Task: estimate the r²SCAN result for zinc blende BN (on the r2SCAN+rVV10 structure) (remark: of the electrons alone, at long wavelengths).
Answer: refr. index 2.11 and refractive index anisotropy (Δn) 0.000
Experiment gives it a refractive index of 2.1 (300 K, infrared). Experiment gives BN (hexagonal layered (hBN), P63/mmc) a size of the birefringence of 0.9 (single crystal, at 250 nm, optically negative, imaging spectroscopic ellipsometry).

Q: What does B3LYP give for double perovskite Ba2MgWO6 (Fm-3m) (remark: of the electrons alone, at long wavelengths)?
A: The refr. index is 2.00 and the refractive index anisotropy (Δn) is 0.000.

Task: estimate the revPBE result for CoNb2O6 (Pbcn) (remark: of the electrons alone, at long wavelengths).
Answer: refr. index 2.65 and refractive index anisotropy (Δn) 0.231

Task: estimate the revPBE result for α-TeO2 (P41212) (remark: of the electrons alone, at long wavelengths).
Answer: refr. index 2.24 and refractive index anisotropy (Δn) 0.129
In experiments on TeO2 (P41212), the refractive index is 2.41 (paratellurite, single crystal) and the size of the birefringence is 0.16 (paratellurite, single crystal, at 589 nm).

Task: estimate the revPBE+D3 result for LiMgVO4 (Cmcm, #63) (remark: of the electrons alone, at long wavelengths).
Answer: refr. index 1.89 and refractive index anisotropy (Δn) 0.0222

Task: estimate the revPBE+D3 result for orthorhombic Sb2Se3 (Pnma) (remark: of the electrons alone, at long wavelengths).
Answer: refr. index 4.85 and refractive index anisotropy (Δn) 1.03
As measured, it has a refractive index of 4.05 (at 1550 nm, crystalline state, ellipsometry).

Task: estimate the revPBE+D3 result for ilmenite MgTiO3 (remark: of the electrons alone, at long wavelengths).
Answer: refr. index 2.17 and refractive index anisotropy (Δn) 0.299
In the lab, it shows a refractive index of 2.19 (geikielite (hexagonal), mean index).

Task: estimate the revPBE result for cubic GeTe (Fm-3m) (remark: of the electrons alone, at long wavelengths).
Answer: refr. index 8.43 and refractive index anisotropy (Δn) 0.000
In the lab, GeTe (R3m) shows a refractive index of 6.

Q: What does PBE0 give for wolframite-type MnMoO4 (remark: of the electrons alone, at long wavelengths)?
A: The refr. index is 2.26 and the refractive index anisotropy (Δn) is 0.215.
In the lab, MnMoO4 (C2/m) shows a refractive index of 2.11 (mean index, strongly birefringent).

Task: estimate the revPBE+D3 result for fluorite-type SrCl2 (remark: of the electrons alone, at long wavelengths).
Answer: refr. index 1.70 and refractive index anisotropy (Δn) 0.000
When it is measured, the refractive index is 1.65 (at 589 nm).

Q: What does PBE0 give for cubic KTaO3 (remark: of the electrons alone, at long wavelengths)?
A: The refr. index is 2.12 and the refractive index anisotropy (Δn) is 0.000.
In experiments on it, the refractive index is 2.24 (cubic, single crystal, at 623 nm).

Task: estimate the r2SCAN+U+rVV10 with independent particles and r2SCAN+U+rVV10's gap, at long wavelengths result for orthorhombic CuGeO3 (Pmma, #51) (on the r2SCAN+U+rVV10 structure).
Answer: refr. index 1.98 and refractive index anisotropy (Δn) 0.157